| crystal | space group | case | method | formation energy from the elements [eV atom⁻¹] | experiment |
|---|---|---|---|---|---|
| cubic nickel disulphide | - | - | r²SCAN+D3 | -0.46 | formation enthalpy = -131.4 kJ/mol (298 K) |
| ferroelectric LiTaO3 | R3c | - | PBE | -2.71 | formation enthalpy = -1419.2 kJ/mol, or -2.9418 eV/atom (hexagonal, 298 K) |
| K$_2$Mn(SO$_4$)$_2$·2H$_2$O | P$\bar{1}$ | - | vdW-DF3-opt2 | -1.57 | K2Mn(SO4)2(H2O)2 (phase not stated): formation enthalpy = -743.7 kcal/mol, or -1.697 eV/atom (298 K) |
| rhombohedral germanium monotelluride | - | - | r²SCAN0 | 0.00 | formation enthalpy = -49.5 kJ/mol (powder, 298 K) |
| B2 HfRu | - | - | r²SCAN, corrected for spin-orbit coupling | -0.87 | formation enthalpy = -183.6 kJ/mol (calorimetry) |
| α-NbO2 | I41/a | - | optB88-vdW | -2.82 | formation enthalpy = -795.91 kJ/mol (298 K) |
| jamesonite (Pb$_4$FeSb$_6$S$_{14}$) | - | - | HSE06 | -0.41 | - |
| cubic Laves phase LuAl$_2$ | - | on the r2SCAN structure | RPA | -0.48 | - |